Pb₄SnS₃Se₂ (I4mm) (+1% [100] uniaxial strain) was studied in DFT-PBEsol, where its volume equals 26.4 Å³ per atom.
SiC (carborundum) (I4̄m2) ((001)-plane biaxial strain: +2%, cell clamped out of plane) was studied in PBE+D3(BJ)-ATM, where its density of states within about 0.2 eV of the Fermi level equals 0.241 states/eV per atom and its mean in-plane stress, positive in tension equals 6.514 GPa.
Within DFT (LDA), Na₂H (P3̄m1) is found to have a volume of 19.3 Å³ per atom.
In3AsSb2 (P3m1) was studied in r2SCAN+D3(BJ)-ATM, where its energy of formation equals -0.23 eV per atom.
Within DFT-PBEsol, fcc cobalt metal is found to have a volume of 10.4 Å³ per atom. Experiment gives it a volume of 11.13 Å³/atom (291 K, diffraction).
ZrHf₃N₄ (C2/m) was studied in DFT-PBEsol, where its volume equals 11.5 Å³ per atom.
Within DFT (LDA), GaAl₃AsSb₃ (Cm) is found to have a hole mass (harmonic mean over directions) of 0.140 m_e.
BaMgSeTe (R3m) was studied in DFT-HSE06, where its calculated smallest direct gap equals 2.486 eV.
Within CHGNet 0.3.0 (machine-learned potential), RuFe₂Ni (P4/mmm) (+1% [001] uniaxial strain) is found to have a volume of 12.2 Å³ per atom.
Ti2NbTa2C5 (Imm2) was studied in LAK, where its volume equals 11.1 Å³ per atom.
TaNb₅N₆ (P3m1) was studied in MACE-MPA-0 (machine-learned potential), where its bulk modulus equals 222 GPa.
Within HSE06+D3(BJ), Al₂PSb (R3m) (at the lattice parameters of Al₂AsSb) is found to have a calculated band gap of 0.82 eV.
Within HSE06@PBE, MgAl₂SnO₆ (R32) (under 8 GPa) is found to have a calculated smallest direct gap of 3.428 eV.
Within DFT-PBE, InGaAsSb (P3m1) is found to have a density of states within about 0.2 eV of the Fermi level of 0.108 states/eV per atom.
Within DFT (LDA), a nanosheet of SnPbSSe (biaxially strained in plane by -0.75%) is found to have a mean electron mass of 0.15 electron masses.
Si (elemental silicon) was studied in DFT-HSE06, where its calculated band gap equals 1.17 eV. In experiments on Si (Fd-3m), the band gap is 1.11 eV (cubic).
Cu2NiSnS4 (I-4) (-2.25% biaxial strain in the (001) plane, other dimensions held) was studied in DFT-PBEsol, where its density of states within about 0.2 eV of the Fermi level equals 0.688 states/eV per atom, its largest spin moment on one atom equals 0.000 μB and its mean in-plane stress, positive in tension equals -4.445 GPa.
Within DFT-PBEsol, Li₂AgCl₃ (Immm) (+2.4% biaxial strain parallel to (100)) is found to have a mean electron mass of 0.43 electron masses.
Within DFT-PBEsol, CoAgCuPd (P3m1) (+1.6% biaxial strain in the (0001) plane) is found to have a strain normal to the (0001) plane of -1.416 %.
GeSiN₂O (P2₁) ((100)-plane biaxial strain: +2%, cell clamped out of plane) was studied in DFT-PBE, where its energy relative to the unstrained cell equals 8.304 meV/atom and its mean in-plane stress, positive in tension equals 5.243 GPa.
Within MACE-MPA-0 (machine-learned potential), Zn5HgTe6 (P3m1) is found to have an elastic constant C44 of 16.66 GPa.
TiTaW2N4 (P3m1) was studied in DFT-r2SCAN, where its calculated band gap equals 0.00 eV.
α-GeTe (R3m) was studied in HSE06@PBE, where its calculated smallest direct gap equals 0.761 eV.
ScGa3O6 (Cm) (+0.8% biaxial strain in the (001) plane) was studied in GFN1-xTB (tight binding), where its energy relative to the unstrained cell equals 0.980 meV/atom and its mean in-plane stress, positive in tension equals 1.906 GPa.